DFT results

TaF4 (space group I4/mmm, tetragonal), -2% (001) biaxial strain
functional: rVV10
remark: without LO-TO splitting
highest optical phonon frequency at Γ: 587 1/cm

InAl3AsSb3 (space group Amm2)
functional: rev-vdW-DF2
remark: without LO-TO splitting
highest optical phonon frequency at Γ: 331 1/cm

AgTaWMo (space group Pmmm, orthorhombic)
functional: HSEsol
remark: without LO-TO splitting
highest optical phonon frequency at Γ: 258 1/cm

MgCdZn2S4 (space group P-42m)
functional: PBEsol
remark: without LO-TO splitting
highest optical phonon frequency at Γ: 356 1/cm

CsRbLi2TiSe4 (space group P2, monoclinic)
functional: PET-OMAD-S+D3(BJ) (machine-learned potential)
remark: without LO-TO splitting
highest optical phonon frequency at Γ: 459 1/cm

La2Pd2PSbO2 (space group P4mm)
functional: SevenNet-0 (machine-learned potential)
remark: doubtful: it relaxed to a cell whose proportions differ from the given one's by over 8%; without LO-TO splitting
highest optical phonon frequency at Γ: 413 1/cm

HfNb (space group P2_1/m, monoclinic)
functional: HSEsol
remark: without LO-TO splitting
highest optical phonon frequency at Γ: 200 1/cm

CaMg2Au3 (space group P4/mmm, tetragonal)
functional: r2SCAN
remark: without LO-TO splitting
highest optical phonon frequency at Γ: 245 1/cm

LaCo2Al (space group R-3m, rhombohedral), lattice fixed to that of LaPd2Al
functional: HSE06
remark: without LO-TO splitting
highest optical phonon frequency at Γ: 294 1/cm

HgSnSe2 (space group P4/mmm, tetragonal)
functional: PBEsol
remark: without LO-TO splitting
highest optical phonon frequency at Γ: 132 1/cm

YCd2SbO6 (space group R3, rhombohedral)
functional: r²SCAN+D3(BJ)
remark: without LO-TO splitting
highest optical phonon frequency at Γ: 720 1/cm

cubic BaNbO3, at 15 GPa
functional: PET-OMAD-S (machine-learned potential)
remark: without LO-TO splitting
highest optical phonon frequency at Γ: 636 1/cm

B2 MnPd (space group Pm-3m, cubic), +1.2% (001) biaxial strain
functional: r2SCAN
remark: not the ground state; without LO-TO splitting
highest optical phonon frequency at Γ: 210 1/cm

InAl3P3Sb (space group Pmm2, orthorhombic), -3% (001) biaxial strain
functional: PBEsol
remark: without LO-TO splitting
highest optical phonon frequency at Γ: 444 1/cm

chalcostibite CuSbS2 (space group Pnma, orthorhombic), -2.4% uniaxial deformation along [010]
functional: r2SCAN
remark: without LO-TO splitting
highest optical phonon frequency at Γ: 348 1/cm
observed: CuSbS2 (orthorhombic chalcostibite, Pnma): highest zone-centre phonon 332 cm⁻¹ (film, Raman spectroscopy)

NaBZrO4 (space group I-4, tetragonal)
functional: HSE06
remark: without LO-TO splitting
highest optical phonon frequency at Γ: 948 1/cm

Al5AsSb4 (space group Imm2, orthorhombic), at 1 GPa
functional: PBEsol
remark: without LO-TO splitting
highest optical phonon frequency at Γ: 345 1/cm

Ag2Zn2AlGaS6 (space group P1, triclinic)
functional: PET-MAD-S 1.6 (machine-learned potential)
remark: without LO-TO splitting
highest optical phonon frequency at Γ: 460 1/cm

RbMgH2F (space group P4/mmm, tetragonal), +2.25% uniaxial deformation along [110]
functional: PBEsol+D4
remark: without LO-TO splitting
highest optical phonon frequency at Γ: 1071 1/cm

TiTe3 (space group P4/mmm, tetragonal)
functional: SevenNet-0 (machine-learned potential)
remark: without LO-TO splitting
highest optical phonon frequency at Γ: 94 1/cm

Cd2Hg3Te5 (space group R3m)
functional: PBEsol
remark: without LO-TO splitting
highest optical phonon frequency at Γ: 152 1/cm

BaFeRhP2 (space group I-4m2, tetragonal)
functional: MACE-MPA-0 (machine-learned potential)
remark: without LO-TO splitting
highest optical phonon frequency at Γ: 327 1/cm

CsRb2InBr3Cl (space group Pm, monoclinic), +0.8% (001) biaxial strain
functional: PBEsol
remark: without LO-TO splitting
highest optical phonon frequency at Γ: 133 1/cm

Ba2TaSnO6 (space group P4/mmm, tetragonal), +1.5% [110] uniaxial strain, lateral dimensions fixed
functional: PBEsol
remark: without LO-TO splitting
highest optical phonon frequency at Γ: 656 1/cm

β-NiMn
functional: HISS
remark: without LO-TO splitting
highest optical phonon frequency at Γ: 261 1/cm

HfSnSe2Te2 (space group P-3m1, trigonal), -3.6% uniaxial deformation along [0001]
functional: rVV10
remark: without LO-TO splitting
highest optical phonon frequency at Γ: 220 1/cm

BaGa2H6 (space group R3m, rhombohedral)
functional: HSE06+D3(BJ)
remark: without LO-TO splitting
highest optical phonon frequency at Γ: 1845 1/cm

Ag2PbCl4 (space group C2/m, monoclinic)
functional: PBEsol
remark: without LO-TO splitting
highest optical phonon frequency at Γ: 231 1/cm

GeSi10C (space group P3m1, trigonal), -1% (0001) biaxial strain
functional: SOGGA
remark: without LO-TO splitting
highest optical phonon frequency at Γ: 719 1/cm

GaB2As3 (space group P3m1), on the lattice of GaB2P3
functional: r2SCAN
remark: without LO-TO splitting
highest optical phonon frequency at Γ: 768 1/cm

CaO2 (space group C2/c, monoclinic)
functional: PBEsol
remark: without LO-TO splitting
highest optical phonon frequency at Γ: 888 1/cm

Cd2Hg4STe5 (space group P3m1, trigonal), +1.5% uniaxial deformation along [1-100]
functional: PBEsol
remark: without LO-TO splitting
highest optical phonon frequency at Γ: 260 1/cm